First-principles data

crystal; space group; method; result; expt.
AgVTeO5; P21/c; HSE; theoretical direct gap E_g^dir 3.86 eV; -
Li2Al2TiSi3O12; P21; HSE; theoretical direct gap E_g^dir 6.30 eV; -
RuOF2; P6/mmm; HSE; theoretical direct gap E_g^dir 2.32 eV; -
Ca3Mg3Al10Te20; R3; HSE; theoretical direct gap E_g^dir 2.26 eV; -
KAcTe2; Fd-3m; HSE; "theoretical direct gap E_g^dir 2.41 eV; theoretical energy gap including spin-orbit interaction 2.12 eV"; -
NaMoAs; P63/m; HSE; theoretical direct gap E_g^dir 0.31 eV; -
Ag2ZrO3; C2/m; HSE; "theoretical direct gap E_g^dir 2.84 eV; theoretical energy gap including spin-orbit interaction 2.76 eV"; -
Ba4Mo3S7; Fm-3m; HSE; "theoretical direct gap E_g^dir 1.70 eV; theoretical energy gap including spin-orbit interaction 1.70 eV"; -
ThB2O5; P21/c; HSE; "theoretical direct gap E_g^dir 6.69 eV; theoretical energy gap including spin-orbit interaction 6.65 eV; density 6.90 g cm⁻³; energy relative to the most stable decomposition products 25 meV per atom"; ThB2O5 (monoclinic, C2/m): density = 5.502 g/cm³ (calculated from lattice constants, X-ray)
sodium yttrium oxide; P63/mmc; HSE; "theoretical direct gap E_g^dir 5.67 eV; theoretical energy gap including spin-orbit interaction 5.51 eV; density 4.26 g cm⁻³; energy relative to the most stable decomposition products 33 meV per atom"; -
Mg3Nb2O8; Cmce; HSE; "theoretical direct gap E_g^dir 6.18 eV; theoretical energy gap including spin-orbit interaction 6.11 eV"; -
iron(III) oxide; Imm2; HSE; "theoretical direct gap E_g^dir 4.18 eV; density 3.29 g cm⁻³; energy relative to the most stable decomposition products 81 meV per atom"; "Fe2O3 (corundum, R-3c): smallest direct gap = 2.58 eV (photoelectrochemical spectral response); Fe2O3 (hexagonal, R-3c): density = 5.25 g/cm³ (298 K)"
HgZn6O7; R3; HSEsol; "theoretical direct gap E_g^dir 1.56 eV; density 6.86 g cm⁻³; energy relative to the most stable decomposition products 44 meV per atom"; -
Bi3Ga4S4; P312; HSE; "theoretical direct gap E_g^dir 0.23 eV; theoretical energy gap including spin-orbit interaction 0.00 eV"; -
MgGaAlSnN4; I-4; HSE; theoretical direct gap E_g^dir 2.92 eV; -
Hf3TiGe7TcF32; Cm; HSE; theoretical direct gap E_g^dir 3.18 eV; -
Ca3MoO6; R-3; HSE; "theoretical direct gap E_g^dir 4.02 eV; theoretical energy gap including spin-orbit interaction 4.01 eV"; -
Lu3YO6; Ia-3; HSE; theoretical direct gap E_g^dir 5.50 eV; -
KSnOF3; Pnma; HSE; "theoretical direct gap E_g^dir 4.76 eV; theoretical energy gap including spin-orbit interaction 4.76 eV; density 3.89 g cm⁻³; energy relative to the most stable decomposition products 70 meV per atom"; -
Sc3InO6; Ia-3; HSE; "theoretical direct gap E_g^dir 4.77 eV; theoretical energy gap including spin-orbit interaction 4.67 eV"; -
Bi3CuO6; P2/m; r2SCANh; "theoretical direct gap E_g^dir 1.43 eV; density 9.00 g cm⁻³; energy relative to the most stable decomposition products 88 meV per atom"; -
gadolinia; R-3m; r²SCAN; theoretical direct gap E_g^dir 3.98 eV; Gd2O3 (C2/m): optical gap = 5.1 eV (roughly, at an unstated temperature, by electron energy-loss spectroscopy, on a thinned polycrystal)
Gd2VO2Se2; R-3m; HSE; "theoretical direct gap E_g^dir 2.79 eV; theoretical energy gap including spin-orbit interaction 2.59 eV"; -
ordered Sr0.5Ca0.5SO4; P-1; HSE; "theoretical direct gap E_g^dir 8.01 eV; density 3.20 g cm⁻³; energy relative to the most stable decomposition products 2 meV per atom"; -